First-principles data

Task: estimate the PET-OMAD-S (machine-learned potential) result for Ga2InSc3N6 in P3m1.
Answer: volume 11 Å³/atom

Q: What does MACE-MPA-0 (machine-learned potential) give for InPd2Mg3 in P4/mmm?
A: The volume is 18 Å³/atom.

Q: What does r2SCAN give for SnPb4Se3Te2 in R3m?
A: The volume is 31 Å³/atom.

Q: What does GAM give for rock-salt InN in Fm-3m?
A: The volume is 13 Å³/atom.
In experiments on InN (P63mc), the volume is 15.39 Å³/atom (diffraction).

Q: What does vdW-DF-cx give for MgHgSn2P4 in I-4 (-1.6% uniaxial strain along [001])?
A: The volume is 25 Å³/atom.

Q: What does HSE06 give for CrZnF6 in R-3?
A: The volume is 13 Å³/atom.

Q: What does r2SCAN give for BaNb2O6 (barium metaniobate) in C2/m (-2.4% uniaxial strain parallel to [001])?
A: The volume is 15 Å³/atom.
Measurements on unstrained BaNb2O6 (P21/c) find a volume of 13.86 Å³/atom (diffraction).

Task: estimate the r2SCAN+D3(BJ) result for P2Se3 (diphosphorus triselenide) in P-3m1.
Answer: volume 21 Å³/atom